Simulation summary

We ran HSEsol on BaB$_{6}$ (Pm$\bar{3}$m) and found that its calculated smallest direct band-gap energy E$_{g}$,dir is 0.28 eV.

We ran PBE0 on ThOTe (P4/nmm) (at the r²SCAN equilibrium geometry) (remark: it relaxed far from the starting structure) and found that its calculated smallest direct band-gap energy E$_{g}$,dir is 2.07 eV. In experiments on it, the optical gap is 1.45 eV (at an unstated temperature, by optical absorption, on a single crystal).

We ran HSEsol on MnGeAs2 (I-42d) and found that its calculated smallest direct band-gap energy E$_{g}$,dir is 1.98 eV.

When Na3WO4Cl (P4/nmm) (on the r2SCAN structure) is calculated with LAK, the calculated smallest direct band-gap energy E$_{g}$,dir is 5.26 eV.

When In$_{2}$BP$_{3}$O$_{12}$ (P6$_{3}$/m) (at the r²SCAN equilibrium geometry) is calculated with HSE06, the calculated smallest direct band-gap energy E$_{g}$,dir is 6.06 eV.

When greenockite (CdS) is calculated with PBE0, the calculated smallest direct band-gap energy E$_{g}$,dir is 2.83 eV. In experiments on it, the band gap is 2.42 eV.

When KH$_{3}$Se$_{2}$O$_{6}$ (Pbcn) is calculated with revTPSS, the calculated smallest direct band-gap energy E$_{g}$,dir is 4.96 eV. When KH3Se2O6 (Pbcn) is measured, the optical gap is 4.9 eV (single crystal, 298 K, approximate value, optical absorption edge).

We ran BLYP on Ca2MgSi2O7 (P-421m) and found that its calculated smallest direct band-gap energy E$_{g}$,dir is 4.99 eV.

We ran LAK on HfGeO$_{4}$ (I4$_{1}$/a) and found that its calculated smallest direct band-gap energy E$_{g}$,dir is 5.23 eV.

We ran G0W0 from r2SCAN, plus r2SCAN's shift by spin-orbit coupling on In(OH)3 (R-3) (on the r2SCAN structure) and found that its calculated smallest direct band-gap energy E$_{g}$,dir is 5.78 eV. When In(OH)3 (Im-3) is measured, the band gap is 5.15 eV.

When Li$_{2}$In$_{2}$GeSe$_{6}$ (Cc) (at the r2SCAN+rVV10 geometry) is calculated with B3LYP, the calculated smallest direct band-gap energy E$_{g}$,dir is 2.52 eV. In experiments on Li2In2GeSe6 (Cc), the band gap is 2.3 eV (powder).

We ran CAM-B3LYP on Ba$_{3}$MgTa$_{2}$O$_{9}$ (P$\bar{3}$m1) (at the r²SCAN equilibrium geometry) and found that its calculated smallest direct band-gap energy E$_{g}$,dir is 8.21 eV.

We ran DD-RSH-CAM on pyrite-type OsS2 (Pa-3) (on the r2SCAN structure) and found that its calculated smallest direct band-gap energy E$_{g}$,dir is 1.13 eV.

We ran HSEsol on FeTe$_{2}$O$_{5}$Br (P2$_{1}$/c) and found that its calculated smallest direct band-gap energy E$_{g}$,dir is 2.90 eV.

When Ba$_{2}$GdInTe$_{5}$ (Cmc2$_{1}$) is calculated with r2SCAN0, the calculated smallest direct band-gap energy E$_{g}$,dir is 2.34 eV.

We ran r2SCANh on BaTi$_{5}$O$_{11}$ (P2$_{1}$/c) and found that its calculated smallest direct band-gap energy E$_{g}$,dir is 4.04 eV.